Simulation summary

* TiGe [P4/nmm]: revPBE volume per atom 17 Å^3/atom
* GaBN2 [R3m]: PET-OMAD-S (machine-learned potential) bulk modulus K 242 GPa
* Co2TiWO8 [Amm2], on the lattice of Co2ZrWO8: HSE06 maximum site-projected spin moment 2.950 μB
* YLaAl2O6 [P-3m1]: PBE ΔE_f -3.2 eV/atom
* KScO2 [R-3m], +0.8% biaxial strain in the (0001) plane: MACE-MPA-0 (machine-learned potential) volume per atom 14 Å^3/atom
* GaAl5P2Sb4 [Cm]: PET-OMat-S (machine-learned potential) ΔE_f -0.2 eV/atom
* LiHfZr2 [Pmm2]: PBEsol ΔE_f 0.3 eV/atom
* Li2Pt [P6/mmm], same cell size and shape as Li2Zn: PBEsol D(E) averaged from about 0.2 eV below to about 0.2 eV above E_F 0.335 states/eV per atom, mean Fermi speed 6.354 10⁵ m/s, Voigt–Reuss–Hill shear modulus 20.80 GPa, Hill-averaged Young's modulus 55.06 GPa, elastic tensor component C11 67.63 GPa, elastic tensor component C12 22.87 GPa
* GdW2BSi [Cmcm]: PBE+U ΔE_f -0.2 eV/atom
* TaVMoO8 [Cm]: r2SCAN average electron effective mass 1.22 m_0
* Zn3Ge3Sb4F4 [Imm2]: PBE D(E) averaged from about 0.4 eV below to about 0.4 eV above E_F 0.348 states/eV per atom
* ordered Mg0.5Zn0.5O [Cm], (001) biaxial strain, ε = -1.5%: PET-OMat-S+D3(BJ) (machine-learned potential) volume per atom 12 Å^3/atom
* MgLa2Ge2 [P4/mbm], uniaxial strain ε = -2% along [110]: PET-OMat-S (machine-learned potential) volume per atom 26 Å^3/atom
* VOCl, 2D form: HSE06 (remark: doubtful: this k-mesh is coarse for a metal) VBM depth below vacuum 7.2 eV
* ordered Li0.8Na0.2F [I4/mmm]: PBEsol theoretical bandgap energy 7.8 eV
* ordered Ga0.8Al0.2P0.4As0.6 [R3m], (0001) biaxial strain, ε = -1.5%: GFN1-xTB (tight binding) volume per atom 22 Å^3/atom
* AuBi [P4/mmm]: PBE theoretical bandgap energy 0.0 eV
* MnFe2Ni3 [Pmmm]: PET-OMat-S (machine-learned potential) volume per atom 11 Å^3/atom
* ordered Ga0.5Al0.5N [P3m1], uniaxial strain ε = -1% along [0001]: HSE06@PBE theoretical bandgap energy 4.2 eV
* ordered Hf0.25Ti0.75O2 [Cm], (100) biaxial strain, ε = -0.5%: PBE maximum first-shell bond length around hafnium 2.332 angstrom, strain perpendicular to the (100) plane 0.492 %
* cubic BaZrO3 [Pm-3m]: RPBE ΔE_f -3.3 eV/atom; vs lab value: formation enthalpy -1780 kJ/mol, or -3.689 eV/atom (298 K, Barin's thermochemical tables)
* NaGaO2 [P3m1]: HSE06 theoretical bandgap energy 1.7 eV
* ordered Ga0.5Al0.5P [R3m]: PBEsol lattice parameter along the a axis 3.858 angstrom, cell parameter along the c axis 18.90 angstrom, D_calc 3.245 g cm⁻³, mean distance to the closest neighbouring atom 2.361 angstrom, d_min(Ga–first shell) 2.361 angstrom, maximum first-shell bond length around gallium 2.362 angstrom
* wurtzite AlSb: PBEsol Voigt–Reuss–Hill shear modulus 28.55 GPa, Hill-averaged Young's modulus 72.83 GPa, elastic tensor component C11 96.15 GPa, elastic tensor component C12 37.26 GPa, elastic tensor component C13 27.30 GPa; vs lab value: AlSb (F-43m): shear modulus 32.5 GPa (isotropic average); AlSb (zincblende, F-43m): Young's modulus 79.4 GPa (isotropic polycrystal average)
* MgV2O6 [C2/m]: PBEsol (remark: doubtful) average electron effective mass 2.69 m_0
* PtNiSi [F-43m], at p = 15 GPa: revPBE D(E) averaged from about 0.2 eV below to about 0.2 eV above E_F 0.582 states/eV per atom, mean Fermi speed 6.922 10⁵ m/s
* Mg3AsH3 [Pm-3m], same cell size and shape as Mg3PH3: GLLB-SC theoretical bandgap energy 4.6 eV
* ordered Sn0.125Si0.875C [R3m]: GFN1-xTB (tight binding) average electron effective mass 0.50 m_0
* BaSr2Ti3O9 [P-3m1], (11-20) biaxial strain, ε = -1%: rigid-ion Morse (force field) strain energy 2.762 meV/atom, average in-plane stress (σ_xx + σ_yy)/2 (tensile > 0) -3.641 GPa
* ordered VSn0.5Si0.5O4 [Imm2]: MACE-MPA-0 (machine-learned potential) volume per atom 10 Å^3/atom
* Ga2AlNSb2 [Imm2]: PBE D_calc 5.275 g cm⁻³, mean distance to the closest neighbouring atom 2.348 angstrom, lattice parameter along the a axis 3.307 angstrom, lattice constant b 4.319 angstrom, cell parameter along the c axis 18.68 angstrom, mean distance d_avg of the 4 nearest atoms from the N site 2.058 angstrom
* YNbCoAu [Amm2], at p = 6 GPa: LDA (VWN) mean Fermi speed 3.377 10⁵ m/s